Compound, Space group, System, experimental value, Theory, Result
TiSn3S4Se4, "C2/m, no. 12", uniaxial strain ε = +1.2% along [001], -, r2SCAN meta-GGA, a-axis length 12.61 Å; b lattice parameter 7.689 Å; lattice constant c 7.410 Å; calculated density 4.731 g/cc; mean nearest-neighbour (NN) spacing 2.562 Å; smallest first-neighbour distance of sulfur 2.472 Å
h-TiAl2, -, uniaxial strain ε = +2% along [010], "TiAl2 (Cmmm): a = 3.959, b = 12.094, c = 4.032 Å (diffraction, on the paper's own axes); unstrained TiAl2 (I41/amd): density 3.512 g/cm³ (X-ray density)", DFT (PBE), a-axis length 3.920 Å; b lattice parameter 12.40 Å; lattice constant c 3.986 Å; calculated density 3.492 g/cc; mean nearest-neighbour (NN) spacing 2.748 Å; smallest first-neighbour distance of titanium 2.750 Å
HfIrGe2Si2, "C2, no. 5", at 5 GPa, -, DFT (PBEsol), a-axis length 4.761 Å; b lattice parameter 8.074 Å; lattice constant c 5.199 Å; calculated density 10.66 g/cc; mean nearest-neighbour (NN) spacing 2.668 Å; average of the 10 shortest interatomic distances from the Ir site 2.710 Å
Fe2PtPdNi8, "P2/m, no. 10", (001)-plane biaxial strain: +1%, -, DFT (PBE), a-axis length 5.201 Å; b lattice parameter 3.640 Å; lattice constant c 8.052 Å; calculated density 10.14 g/cc; mean nearest-neighbour (NN) spacing 2.510 Å; smallest first-neighbour distance of nickel 2.494 Å